First-principles data

Formula; Symmetry; System; Theory; Remark; Result; observed
Mg2Pb; Fm-3m; -; GGA-PBEsol; -; average DOS within approximately ±0.2 eV of the Fermi level 0.097 states/eV per atom; -
trigonal LaScO3; P-3m1, #164; -; GGA-PBE; -; theoretical band-gap energy 2.99 eV; LaScO3 (Pnma): band gap 6.0 eV (onset of optical conductivity)
rhombohedral MgZn4O5; R3m, #160; +3% biaxial strain in the (0001) plane; GGA-PBE; -; V/N 12.8 A^3/atom; -
tetragonal Na5PF2; P4/mmm, #123; at 9 GPa; PBE+D3(BJ); -; V/N 15.4 A^3/atom; -
half-Heusler ScAuSn; -; -; r2SCAN meta-GGA; -; "Poisson's ratio (Hill) 0.284; longitudinal sound velocity v_l (polycrystalline) 4.362 km s⁻¹; transverse sound velocity v_t of the polycrystalline aggregate 2.394 km s⁻¹; Debye temperature from elastic constants 281.2 K"; -
ilmenite-type AgSbO3; -; -; HSE06 hybrid DFT; doubtful: the step to a band edge, which was taken from another method's bands, may not hold here; theoretical band-gap energy 1.60 eV; optical gap 2.5 eV (at room temperature, by spectroscopic ellipsometry, on a pressed pellet)
rhombohedral AuAlPCl; R3m, #160; -; DFT-LDA; -; "average DOS within approximately ±0.2 eV of the Fermi level 0.268 states/eV per atom; mean Fermi velocity ⟨v_F⟩ 4.726 10⁵ m/s"; -
Co2Pd; I4/mmm; -; r2SCAN+rVV10; -; "average DOS within approximately ±0.2 eV of the Fermi level 0.776 states/eV per atom; mean Fermi velocity ⟨v_F⟩ 4.152 10⁵ m/s; spin polarization ratio near the Fermi energy -61.41 %; largest local spin magnetic moment μ_spin 1.995 Bohr magnetons"; -